Calculated properties

Compound	Space group	System	Functional	Cell volume per atom [Å^3/atom]	measured
ZnGeN$_2$	R3m	6 GPa	PET-OMAD-S+D3(BJ) (machine-learned potential)	11	ZnGeN2 (Pna21) at ambient pressure: volume = 11.40 Å³/atom (diffraction)